We ran PBEsol on ordered Si0.5Ge0.5O2 (I41md, No. 109) (uniaxial strain ∥ [001]: -1%) and found that its unit-cell parameter a is 6.120 Å, its lattice parameter c is 5.512 Å, its crystallographic density Dx is 5.300 g/cm3, its mean nearest-neighbor separation is 1.780 Å, its shortest center-to-vertex distance in the Ge coordination polyhedron is 1.860 Å and its longest Ge–X distance (X = first-shell neighbor) is 1.889 Å. We ran PBE on Co4Ge6Li (I-42m, No. 121) and found that its unit-cell parameter a is 6.152 Å and its lattice parameter c is 8.649 Å. When AuPd (R-3m, No. 166) ((0001) in-plane biaxial strain of +0.8%) is calculated with PBEsol, the unit-cell parameter a is 2.840 Å, the lattice parameter c is 13.62 Å, the crystallographic density Dx is 15.89 g/cm3, the mean nearest-neighbor separation is 2.800 Å, the shortest center-to-vertex distance in the Pd coordination polyhedron is 2.800 Å and the longest Pd–X distance (X = first-shell neighbor) is 2.840 Å. When ordered GaSe0.5S0.5 (P63mc, No. 186) is calculated with PBE+D3(BJ), the unit-cell parameter a is 3.679 Å, the lattice parameter c is 15.68 Å, the crystallographic density Dx is 4.525 g/cm3, the mean nearest-neighbor separation is 2.408 Å, the shortest center-to-vertex distance in the Se coordination polyhedron is 2.449 Å and the longest Se–X distance (X = first-shell neighbor) is 2.449 Å. When Cd4SSe2Te (P3m1, No. 156) (ordered, space group P3m1, 40% unlike pairs) is calculated with PBEsol, the unit-cell parameter a is 4.332 Å, the lattice parameter c is 14.16 Å, the crystallographic density Dx is 5.537 g/cm3 and the mean nearest-neighbor separation is 2.619 Å. When LuO7Si2Y (C2, No. 5) ((001) in-plane biaxial strain of -0.8%) is calculated with PBE, the unit-cell parameter a is 6.812 Å, the unit-cell parameter b is 8.926 Å, the lattice parameter c is 4.818 Å, the crystallographic density Dx is 5.004 g/cm3, the mean nearest-neighbor separation is 1.749 Å and the shortest center-to-vertex distance in the O coordination polyhedron is 1.638 Å. We ran PBE on Ba2O6SnTi (P4/mmm, No. 123) ((001) in-plane biaxial strain of +1.6%) and found that its unit-cell parameter a is 5.896 Å, its lattice parameter c is 4.082 Å, its crystallographic density Dx is 6.287 g/cm3, its mean nearest-neighbor separation is 2.209 Å, its shortest center-to-vertex distance in the Sn coordination polyhedron is 2.041 Å and its longest Sn–X distance (X = first-shell neighbor) is 2.143 Å. When B3Co4Ni3Pr2 (P6/mmm, No. 191) is calculated with PBE, the unit-cell parameter a is 5.114 Å and the lattice parameter c is 13.01 Å. We ran PBE on Dy2Mn14In3 (R-3) and found that its unit-cell parameter a is 8.826 Å and its lattice parameter c is 13.57 Å. We ran r2SCAN on ordered Zr0.75Ti0.25O2 (Amm2, No. 38) (at a pressure of 8 GPa) and found that its unit-cell parameter a is 3.522 Å, its unit-cell parameter b is 7.020 Å, its lattice parameter c is 10.24 Å, its crystallographic density Dx is 5.898 g/cm3, its mean nearest-neighbor separation is 2.006 Å and its shortest center-to-vertex distance in the O coordination polyhedron is 1.939 Å. When AlBSb2 (Pmma, No. 51) (at a pressure of 1.5 GPa) is calculated with rev-vdW-DF2, the unit-cell parameter a is 5.366 Å, the unit-cell parameter b is 4.420 Å, the lattice parameter c is 7.234 Å, the crystallographic density Dx is 5.445 g/cm3, the mean nearest-neighbor separation is 2.371 Å and the shortest center-to-vertex distance in the Sb coordination polyhedron is 2.228 Å. We ran PBE on ScInMg2Al2O8 (Pm) (at 3 GPa) and found that its unit-cell parameter a is 5.676 Å, its unit-cell parameter b is 3.269 Å, its lattice parameter c is 8.587 Å, its crystallographic density Dx is 4.175 g/cm3, its mean nearest-neighbor separation is 1.941 Å and its average of the 4 shortest interatomic distances from the Mg site is 1.966 Å. We ran rVV10 on graphite (C) (P63/mmc, No. 194) ((0001) in-plane biaxial strain of +3%) and found that its unit-cell parameter a is 2.544 Å, its crystallographic density Dx is 2.100 g/cm3, its mean nearest-neighbor separation is 1.469 Å, its shortest center-to-vertex distance in the C coordination polyhedron is 1.469 Å and its longest C–X distance (X = first-shell neighbor) is 1.469 Å. In experiments on unstrained C (graphite (A9), P63/mmc), a = 2.46, c = 6.75 Å. In experiments on unstrained C (hexagonal diamond, P63/mmc), the density is 3.51 g/cm³ (theoretical density). When tetragonal O2Zr is calculated with PBEsol, the unit-cell parameter a is 3.585 Å, the lattice parameter c is 5.178 Å, the crystallographic density Dx is 6.149 g/cm3, the mean nearest-neighbor separation is 2.074 Å, the shortest center-to-vertex distance in the Zr coordination polyhedron is 2.074 Å and the longest Zr–X distance (X = first-shell neighbor) is 2.074 Å. Experimentally, O2Zr (P42/nmc) has a = 5.11 Å (tetragonal, face-centred fluorite-type cell) and a density of 6.1 g/cm³ (tetragonal, theoretical density). We ran LDA on rock-salt SrO (Fm-3m) and found that its unit-cell parameter a is 5.079 Å, its crystallographic density Dx is 5.253 g/cm3, its mean nearest-neighbor separation is 2.539 Å and its smallest separation between any strontium atom and another atom is 2.539 Å. When SrO (Fm-3m) is measured, a = 5.16 Å (powder, X-ray diffraction) and the density is 5.009 g/cm³ (298 K). We ran PBE on Au4MnO4 (I-42m, No. 121) (uniaxial strain ∥ [001]: +1.5%) and found that its unit-cell parameter a is 8.304 Å, its lattice parameter c is 4.282 Å, its crystallographic density Dx is 10.20 g/cm3, its mean nearest-neighbor separation is 1.983 Å, its shortest center-to-vertex distance in the O coordination polyhedron is 1.669 Å and its longest O–X distance (X = first-shell neighbor) is 1.669 Å. We ran PBEsol on Hf5N2Sc2Zr (Amm2, No. 38) ((100) in-plane biaxial strain of -0.75%) and found that its unit-cell parameter a is 9.556 Å, its unit-cell parameter b is 3.141 Å, its lattice parameter c is 11.89 Å, its crystallographic density Dx is 10.25 g/cm3, its mean nearest-neighbor separation is 2.349 Å and its shortest center-to-vertex distance in the Hf coordination polyhedron is 2.157 Å. When C54 Si2Ti (Fddd, No. 70) (uniaxial strain ∥ [001]: +3%) is calculated with PBE, the unit-cell parameter a is 4.773 Å, the unit-cell parameter b is 8.254 Å, the lattice parameter c is 8.814 Å, the crystallographic density Dx is 3.980 g/cm3, the mean nearest-neighbor separation is 2.589 Å and the shortest center-to-vertex distance in the Si coordination polyhedron is 2.579 Å. In experiments on Si2Ti (Fddd), a = 4.8, b = 8.268, c = 8.552 Å (diffraction, on the paper's own axes). In experiments on unstrained Si2Ti (Fddd), the density is 4.07 g/cm³. When GdO6VW (P-31c, No. 163) is calculated with PBE+U, the unit-cell parameter a is 5.239 Å and the lattice parameter c is 9.960 Å. When GeHfO8Zr2 (P-4m2, No. 115) is calculated with PBE, the unit-cell parameter a is 3.549 Å, the lattice parameter c is 10.73 Å, the crystallographic density Dx is 6.903 g/cm3, the mean nearest-neighbor separation is 2.018 Å, the shortest center-to-vertex distance in the O coordination polyhedron is 1.979 Å and the longest O–X distance (X = first-shell neighbor) is 2.039 Å. When CoAl (R-3m) (-2% biaxial strain in the (0001) plane) is calculated with PBEsol, the unit-cell parameter a is 2.629 Å, the lattice parameter c is 11.63 Å, the crystallographic density Dx is 6.152 g/cm3, the mean nearest-neighbor separation is 2.461 Å, the shortest center-to-vertex distance in the Al coordination polyhedron is 2.461 Å and the longest Al–X distance (X = first-shell neighbor) is 2.629 Å. Experiment gives unstrained CoAl (Pm-3m) a density of 6.07 g/cm³ (pycnometric). We ran PBE+D3(BJ) on HfPtS4 (P2/m) (-2.4% biaxial strain in the (100) plane) and found that its unit-cell parameter a is 5.748 Å, its unit-cell parameter b is 3.503 Å, its lattice parameter c is 5.720 Å, its crystallographic density Dx is 7.241 g/cm3, its mean nearest-neighbor separation is 2.432 Å and its shortest center-to-vertex distance in the S coordination polyhedron is 2.404 Å. We ran PBEsol on Cs6ZnSnS6 (Cm) (-1.2% biaxial strain in the (100) plane) and found that its unit-cell parameter a is 9.230 Å, its unit-cell parameter b is 13.52 Å, its lattice parameter c is 8.078 Å, its crystallographic density Dx is 3.985 g/cm3, its mean nearest-neighbor separation is 2.773 Å and its shortest center-to-vertex distance in the Sn coordination polyhedron is 2.383 Å. We ran PBEsol on CuMo9Ti2 (C2/m, No. 12) and found that its unit-cell parameter a is 5.350 Å, its unit-cell parameter b is 8.773 Å, its lattice parameter c is 7.668 Å, its crystallographic density Dx is 9.439 g/cm3, its mean nearest-neighbor separation is 2.649 Å and its angle between the a and c axes of the conventional cell is 90.01 deg. We ran PBE on Co3PtSi4 (R3, No. 146) (uniaxial strain ∥ [0001]: -1%) and found that its unit-cell parameter a is 6.434 Å, its lattice parameter c is 7.879 Å, its crystallographic density Dx is 8.539 g/cm3, its mean nearest-neighbor separation is 2.356 Å, its shortest center-to-vertex distance in the Pt coordination polyhedron is 2.439 Å and its longest Pt–X distance (X = first-shell neighbor) is 2.809 Å. We ran PBE+U on NaO6SbV2 (P4mm, No. 99) and found that its unit-cell parameter a is 5.339 Å and its lattice parameter c is 4.824 Å. When GeO6Si2 (C2, No. 5) is calculated with r2SCAN, the unit-cell parameter a is 8.651 Å, the unit-cell parameter b is 4.903 Å, the lattice parameter c is 5.495 Å, the crystallographic density Dx is 3.203 g/cm3, the mean nearest-neighbor separation is 1.631 Å and the angle between the a and c axes of the conventional cell is 90.57 deg. When Ga4Se3S (P3m1) is calculated with r2SCAN+D3(BJ), the unit-cell parameter a is 3.711 Å, the lattice parameter c is 31.83 Å, the crystallographic density Dx is 4.793 g/cm3, the mean nearest-neighbor separation is 2.419 Å, the shortest center-to-vertex distance in the S coordination polyhedron is 2.367 Å and the longest S–X distance (X = first-shell neighbor) is 2.368 Å. When CsSb2Se4 (P-1, No. 2) ((001) in-plane biaxial strain of +3%) is calculated with PBEsol, the unit-cell parameter a is 6.652 Å, the unit-cell parameter b is 7.303 Å, the lattice parameter c is 9.433 Å, the crystallographic density Dx is 5.312 g/cm3, the mean nearest-neighbor separation is 2.720 Å and the shortest center-to-vertex distance in the Cs coordination polyhedron is 3.591 Å. When BCo (Pnma, No. 62) (uniaxial strain ∥ [100]: +1%) is calculated with PBEsol, the unit-cell parameter a is 5.128 Å, the unit-cell parameter b is 3.039 Å, the lattice parameter c is 3.873 Å, the crystallographic density Dx is 7.674 g/cm3, the mean nearest-neighbor separation is 1.953 Å and the shortest center-to-vertex distance in the Co coordination polyhedron is 2.069 Å. Measurements on BCo (Pnma) find a = 5.243, b = 3.037, c = 3.948 Å (diffraction, on the paper's own axes). Measurements on unstrained BCo (orthorhombic, Pnma) find a density of 7.25 g/cm³. When Hf2O6PbSr (Amm2, No. 38) (uniaxial strain ∥ [010]: -1.6%) is calculated with PBEsol, the unit-cell parameter a is 4.151 Å, the unit-cell parameter b is 8.043 Å, the lattice parameter c is 8.176 Å, the crystallographic density Dx is 9.098 g/cm3, the mean nearest-neighbor separation is 2.145 Å and the shortest center-to-vertex distance in the O coordination polyhedron is 2.024 Å. We ran PBEsol on Co6NbTi (P4/mmm, No. 123) (uniaxial strain ∥ [001]: +2%) and found that its unit-cell parameter a is 3.533 Å, its lattice parameter c is 7.232 Å, its crystallographic density Dx is 9.094 g/cm3, its mean nearest-neighbor separation is 2.498 Å, its shortest center-to-vertex distance in the Ti coordination polyhedron is 2.498 Å and its longest Ti–X distance (X = first-shell neighbor) is 2.509 Å.